{"formula": "L21 AlRh2Mn", "xc": "HISS", "lowest Γ-point phonon frequency excluding acoustic modes (imaginary reported as negative) [cm⁻¹]": 208.2}
{"formula": "tetragonal GaCu2Rh", "sg": "P4/mmm", "xc": "MACE-MPA-0 (machine-learned potential)", "lowest Γ-point phonon frequency excluding acoustic modes (imaginary reported as negative) [cm⁻¹]": 123.8}
{"formula": "CdPbPAs", "sg": "I212121", "xc": "DFT-r2SCAN", "theoretical band gap E_g [eV]": 0.00}
{"formula": "L21 GaFe2Mn", "sg": "Fm-3m", "xc": "DFT-r2SCAN", "remark": "not the ground state", "average volume per atom [Å³ per atom]": 12.4}
{"formula": "orthorhombic MoVSi2", "sg": "Pmm2", "xc": "PET-OMAD-S (machine-learned potential)", "K_0 [GPa]": 186}
{"formula": "L12 Ni3Pt", "sg": "Pm-3m", "case": "+2% biaxial (110) strain at constant perpendicular cell length", "xc": "DFT (LDA)", "theoretical band gap E_g [eV]": 0.00}
{"formula": "monoclinic CdC2N2Se2", "sg": "C2/c", "xc": "DD-RSH-CAM", "theoretical lowest direct band-gap energy E_dir [eV]": 4.652}
{"formula": "tetragonal IrHf", "sg": "P4/mmm", "xc": "MS2", "E_f [eV/atom]": -0.85, "measured": "IrHf (phase not stated): formation enthalpy -196.1 kJ/mol, or -1.016 eV/atom (crystal structure not reported)"}
{"formula": "cubic BeO2 (beryllium peroxide)", "sg": "Pa-3", "case": "(001) biaxial strain, ε = -1%", "xc": "HSE06+BSE", "E_b (lowest direct exciton) [eV]": 1.875, "index of refraction at 589 nm (excitons included)": 1.908}
{"formula": "trigonal AlGaAsSb", "sg": "P3m1", "case": "under an applied pressure of 2 GPa", "xc": "DFT-r2SCAN", "remark": "doubtful: the pseudopotential, basis or grid may have caused an error", "lowest Γ-point phonon frequency excluding acoustic modes (imaginary reported as negative) [cm⁻¹]": 56.62}
{"formula": "Hf4AsC2S", "sg": "P-6m2", "case": "on the lattice of Hf4AuC2S", "xc": "WC", "mean density of states in a window of roughly ±0.2 eV centred on E_F [states/eV per atom]": 0.299}
{"formula": "monoclinic In2Tl3Cl2Br3", "sg": "Cm", "case": "(001) biaxial strain, ε = +1.2%", "xc": "DFT-HSE06", "remark": "without LO-TO splitting", "highest-frequency Γ mode without LO–TO splitting [cm⁻¹]": 113}
{"formula": "Cu3Au-type Ir3Ti", "case": "(001) biaxial strain, ε = +2%", "xc": "DFT (LDA)", "average volume per atom [Å³ per atom]": 14.1, "measured": "unstrained Ir3Ti (Pm-3m): volume 14.21 Å³/atom (diffraction)"}
{"formula": "rhombohedral InGaZnO4 (IGZO)", "sg": "R3m", "case": "(0001) biaxial strain, ε = +1%", "xc": "DFT-r2SCAN", "energy relative to the unstrained structure [meV atom⁻¹]": 1.902, "average in-plane normal stress (+ tensile, − compressive) [GPa]": 2.721}
{"formula": "LaYPt2", "sg": "Amm2", "xc": "BEEF-vdW", "average volume per atom [Å³ per atom]": 24.3}
{"formula": "orthorhombic YAlO3 (yttrium orthoaluminate)", "sg": "Pmc2_1", "xc": "r2SCAN+rVV10", "remark": "doubtful", "hole conductivity effective mass (directional harmonic mean) [m_0]": 1.527}
{"formula": "bixbyite indium oxide", "case": "(111) biaxial strain, ε = +1.5%", "xc": "DFT-PBEsol", "remark": "without LO-TO splitting", "highest-frequency Γ mode without LO–TO splitting [cm⁻¹]": 596, "measured": "In2O3 (Ia-3): highest zone-centre phonon 636 cm⁻¹ (at 10 K, by Raman spectroscopy, on a single crystal)"}
{"formula": "cubic TaTlBa2O6", "sg": "Fm-3m", "case": "+1.6% axial strain in the [001] direction", "xc": "DFT-PBEsol", "remark": "without LO-TO splitting", "highest-frequency Γ mode without LO–TO splitting [cm⁻¹]": 796}
{"formula": "orthorhombic SnMoTi2", "sg": "Cmcm", "xc": "r2SCAN+SOC", "average volume per atom [Å³ per atom]": 17.1}
{"formula": "monoclinic WBa2O5", "sg": "C2/c", "xc": "DFT-PBEsol", "mean electronic dielectric constant ε_∞": 4.789, "long-wavelength refractive index n_∞ averaged over polarisation directions": 2.188}
{"formula": "Sn3S5Se", "sg": "P3m1", "xc": "r2SCAN+rVV10", "remark": "doubtful: it includes the strain energy of another functional's geometry", "E_f [eV/atom]": -0.25}
{"formula": "monoclinic YAcRb2Se4", "sg": "P2/m", "xc": "DFT-PBEsol", "E_f [eV/atom]": -1.75}
{"formula": "A15 tantalum", "xc": "DFT-HSE06", "mean density of states in a window of roughly ±0.2 eV centred on E_F [states/eV per atom]": 0.418}
{"formula": "tetragonal IrPt3Si2", "sg": "P-4m2", "xc": "DFT-HSE06", "Debye temperature from elastic wave velocities [K]": 345.3}
{"formula": "NbSi", "sg": "Pm-3m", "xc": "RPA@r2SCAN", "total-energy difference E − E_Cmcm [meV atom⁻¹]": 408.6}
{"formula": "ZrSe5", "sg": "Cmcm", "case": "-0.8% uniaxial strain along [001]", "xc": "r2SCAN+D3(BJ)", "energy relative to the unstrained structure [meV atom⁻¹]": 0.379, "axial stress under uniaxial loading (tensile positive) [GPa]": -0.591}
{"formula": "tetragonal K2Cs2OI2", "sg": "I4/mmm", "xc": "r2SCAN+D3(BJ)", "mean electronic dielectric constant ε_∞": 2.921, "long-wavelength refractive index n_∞ averaged over polarisation directions": 1.709}
{"formula": "rhombohedral SnGe4SSe4", "sg": "R3m", "case": "-2% axial strain in the [0001] direction", "xc": "SevenNet-l3i5 (machine-learned potential)", "average volume per atom [Å³ per atom]": 24.3}
{"formula": "Ta6CN5", "sg": "R32", "xc": "DFT-PBEsol", "electrical resistivity at 300 K [μΩ cm]": 22.9}
{"formula": "cubic MoCr", "sg": "Fd-3m", "xc": "DFT-r2SCAN", "K_0 [GPa]": 268}
{"formula": "Ca4Au4Sb3As", "sg": "Imm2", "xc": "DFT-r2SCAN", "average volume per atom [Å³ per atom]": 24.8}
{"formula": "rhombohedral AuK2Cs3Sb2", "sg": "R-3m", "case": "(0001) biaxial strain, ε = -1.2%", "xc": "PET-OMAD-S (machine-learned potential)", "average volume per atom [Å³ per atom]": 38.6}